Calculated properties

NaSb3F10 [P63, #173] / HSE06 with spin-orbit coupling / HSE06+SOC band gap 6.14 eV / HSE06 spin-splitting energy ΔE at the VBM 4 meV / HSE06 spin splitting at the conduction band minimum 0.000 meV / CBM Rashba splitting coefficient calculated with HSE06 0.01 eV Å / valence-band-edge valley splitting calculated with HSE06 0.000 meV / direct–fundamental bandgap difference ΔE_g in HSE06 with SOC 0.01 eV [observed: band gap 5.0 eV]
YBe2 [Fd-3m] / DFT-PBEsol / full-QHA α_V/3 at 300 K (PBEsol) 18.7 ppm/°C / fraction of the positive thermal expansion canceled by negative-Grüneisen modes at 300 K (PBEsol) 0.0 %
KBr (potassium bromide) [Pm-3m, #221] / DFT-HSE06 / calculated E_gap 5.32 eV [observed: KBr (rock-salt, Fm-3m): band gap 7.5 eV (approximate)]
NiPt2Zn3Sn3 intermetallic [I-4m2, #119] / DFT-r2SCAN / α_sol (flat surface) 26 % / localised surface plasmon Q factor (−ε_1/ε_2) for 633 nm light 1.29 / optical reflectivity at a wavelength of 633 nm 70 % / visible light transmission (VLT) at 10 nm film thickness 45 % / ΔR between polarizations at 633 nm 1 points / imaginary part of the interband dielectric function averaged over 800–2500 nm 26.1
CdSnS3 (cadmium tin sulfide) [R-3, #148] / r²SCAN+rVV10 / volume 22.1 A^3/atom
CuZrTe2 [P-3m1] / DFT-r2SCAN / formation energy from the elements -0.59 eV/atom
LiMgSi [F-43m] / DFT-PBEsol / mass per unit volume 1.64 g cm⁻³ / Fermi-level density of states 0.56 per eV per atom
half-Heusler MgPtSn / DFT-PBE / formation energy from the elements -0.67 eV/atom